Calculated properties

Formula	Space group	System	experiment	Theory	Remark	Calculated band gap [eV]
Cd2STe	P3m1	-	-	HSE06	-	0.9
Na₂Ca₂AsP	No. 115	-	-	HSE06	-	2.3
Ca₂MgS₃ (calcium magnesium sulfide)	No. 71	-	-	GW (G0W0 from r²SCAN)	-	4.6
Cs₂Li₂SnO₄ (cesium lithium tin oxide)	No. 12	cell parameters taken from Rb₂Li₂SnO₄	-	PBEsol+D3(BJ)	-	3.2
Hf₂ZrGa₃Al₆ intermetallic	No. 69	+0.8% isotropic strain within the (001) plane	-	r²SCAN+SOC	-	0.0
Ba₂Au₄ZnGaIn₂	No. 21	+1% isotropic strain within the (001) plane	-	r²SCAN+SOC	-	0.0
Mn₂CoGe (manganese cobalt germanide)	No. 216	-3% isotropic strain within the (001) plane	-	rSCAN	-	0.0
GaTeCl	P21/m	-	-	HSE06+D3	-	1.9
LiMgAs	F-43m	-	-	MS2	-	1.6
Ga2Al3N5	I4/mmm	+3.6% shear strain between [110] and [001]	Ga2Al3N5 (alloy, P63mc): band gap = 5.0 eV (film, 10 K, band-edge photoluminescence peak)	PBEsol	-	1.8
TiRu	Cmmm	-	TiRu (B2, Pm-3m): band gap = 0 eV (a metal, no gap)	PBEsol+DMFT	-	0.0
CuPtO₃ (copper platinum oxide)	No. 148	-	-	HSE06	-	0.0
BaPdO3	P63mc	-	-	vdW-DF-C09	-	1.4
ZnAsS₃	No. 12	-	-	sX-LDA	-	2.3
CsRbLi₂Zn₂O₄	No. 21	ε_[001] = -1%, uniaxial	-	HSE06	-	4.1
MgZn₂AsClI₂	No. 6	-	-	LDA	-	1.5
HgZn₄Se₄Te	No. 44	-	-	PBE0	-	1.7
HfTaNbC3	Imm2	-1% uniaxial strain along [100]	-	r²SCAN	-	0.0
FrCsBaSrF₆	No. 216	-	-	DD-RSH-CAM	-	11.4
mercurous iodide	No. 67	-	HgI (I4/mmm): band gap = 2.37 eV (at 300 K, by optical absorption, on a single crystal)	HSE06+D3(BJ)	-	0.0
CsLiMgS₂ (cesium lithium magnesium sulfide)	No. 12	-	-	LDA	-	3.2
RhCu₂ intermetallic	No. 164	-	-	HSE06	-	0.0
KMgPCl₆	No. 149	+1.2% isotropic strain within the (101̄0) plane	-	PBEsol0	-	4.8
AcGaF₆ (actinium gallium fluoride)	No. 166	-	-	r²SCAN50	-	12.8
HfZrIr₂As₂ (hafnium zirconium iridium arsenide)	No. 115	-	-	HSE06	-	0.7
HfV2MoO6	R3	-	-	PBEsol	doubtful	0.0
GaAl₃P₃As	No. 6	-	-	HSE06	-	2.1
LaRh₂PdB (lanthanum rhodium palladium boride)	No. 123	-	-	PBEsol+DMFT	-	0.0
Ti6NbAlC4	P-6m2	-	-	HSE06	-	0.0
CsP3	I4/mcm	-	-	PBEsol	-	1.0
ordered Cs₁.₅Rb₀.₅Te	No. 115	+1.5% isotropic strain within the (001) plane	-	DD-RSH-CAM+SOC	-	3.4
ditungsten nitride	No. 194	-	-	HSEsol	-	0.0